DFT results

compound	space group	system	experiment	functional	calculated minimum direct band gap [eV]
cotunnite-type lead bromide	No. 62	under 2 GPa	PbBr2 (Pnma) at ambient pressure: optical gap = 3.97 eV (8 K, polarized reflectance)	hybrid DFT (HSE06)	4.172